HSE06 predicts that PdInSn in Ima2 (remark: without LO-TO splitting) has a highest zone-center phonon frequency of 195 cm-1.

HSE06 gives Zr2S in P63/mmc, hexagonal (+1.5% uniaxial strain along [0001], other dimensions held) (remark: without LO-TO splitting) a highest zone-center phonon frequency of 317 cm-1.

r2SCAN gives HfSiC2 in P63mc (remark: without LO-TO splitting) a highest zone-center phonon frequency of 860 cm-1.

EAM (force field) predicts that MgTi2Pd3 in P4/mmm (remark: doubtful: it relaxed to a cell whose proportions differ from the given one's by over 8%; without LO-TO splitting) has a highest zone-center phonon frequency of 260 cm-1.

r2SCAN predicts that Ba3In2As3P in C2, monoclinic (remark: without LO-TO splitting) has a highest zone-center phonon frequency of 295 cm-1.

HSE06+D3(BJ) gives Cu2SiO3 in Cmc21, orthorhombic (-1.6% biaxial strain in the (100) plane) (remark: without LO-TO splitting) a highest zone-center phonon frequency of 1155 cm-1.

optB88-vdW gives SrLiAs in P63/mmc, hexagonal (remark: without LO-TO splitting) a highest zone-center phonon frequency of 392 cm-1.

PBEsol gives Ruddlesden-Popper Sr2TiO4 in I4/mmm (+1.5% biaxial strain in the (110) plane) (remark: without LO-TO splitting) a highest zone-center phonon frequency of 548 cm-1. Experimentally, unstrained Sr2TiO4 (I4/mmm) has a highest zone-centre phonon of 578 cm⁻¹ (powder, Raman).

PBEsol predicts that Al6N5P in P31m, trigonal (remark: without LO-TO splitting) has a highest zone-center phonon frequency of 719 cm-1.

PET-OMat-S (machine-learned potential) gives PtAg4Sn in C2/m, monoclinic (remark: without LO-TO splitting) a highest zone-center phonon frequency of 166 cm-1.

MACE-MPA-0 (machine-learned potential) gives fluorite-type NiSi2 (+1% uniaxial strain along [110]) (remark: without LO-TO splitting) a highest zone-center phonon frequency of 273 cm-1.

r2SCAN predicts that Ge in Cmcm (remark: without LO-TO splitting) has a highest zone-center phonon frequency of 309 cm-1. Measurements on Ge (diamond, Fd-3m) find a highest zone-centre phonon of 300.7 cm⁻¹ (single crystal, 298 K, Raman scattering).

r2SCAN predicts that CsVN2 in Fd-3m, cubic (remark: without LO-TO splitting) has a highest zone-center phonon frequency of 1037 cm-1.

PBEsol predicts that LaSc4 in I4/mmm (-1.2% uniaxial strain along [001]) (remark: without LO-TO splitting) has a highest zone-center phonon frequency of 205 cm-1.

PBEsol predicts that Fr2MoOI5 in I4mm (-1.5% uniaxial strain along [110]) (remark: not the ground state; without LO-TO splitting) has a highest zone-center phonon frequency of 962 cm-1.

PET-OMat-S (machine-learned potential) predicts that Ca2Au in Cmce (-0.5% uniaxial strain along [100]) (remark: without LO-TO splitting) has a highest zone-center phonon frequency of 163 cm-1.

PBEsol gives Ga2Al2AsSb3 in R3m (remark: without LO-TO splitting) a highest zone-center phonon frequency of 351 cm-1.

PBEsol gives Sr2NaLaIr in P4/mmm, tetragonal (remark: without LO-TO splitting) a highest zone-center phonon frequency of 146 cm-1.

PET-OMAD-S (machine-learned potential) predicts that In2Au3Sb5 in R3m, rhombohedral (remark: without LO-TO splitting) has a highest zone-center phonon frequency of 167 cm-1.

LDA gives CuInSe2 in P3m1, trigonal (remark: without LO-TO splitting) a highest zone-center phonon frequency of 233 cm-1. When CuInSe2 (I-42d) is measured, the highest zone-centre phonon is 212 cm⁻¹ (unpolarised far-infrared reflectivity).

PET-OMat-S (machine-learned potential) predicts that Be2Cd3S3Te2 in R3m, rhombohedral (remark: without LO-TO splitting) has a highest zone-center phonon frequency of 568 cm-1.

PET-MAD-S 1.6 (machine-learned potential) predicts that cubic perovskite BaMoO3 (remark: without LO-TO splitting) has a highest zone-center phonon frequency of 516 cm-1.

r²SCAN+D3(BJ) predicts that PSe2 in C2, monoclinic (remark: without LO-TO splitting) has a highest zone-center phonon frequency of 397 cm-1.

optB88-vdW predicts that KCuC2 in P42/mmc (remark: without LO-TO splitting) has a highest zone-center phonon frequency of 1970 cm-1. Measurements on it find a highest zone-centre phonon of 1959 cm⁻¹ (powder, Raman).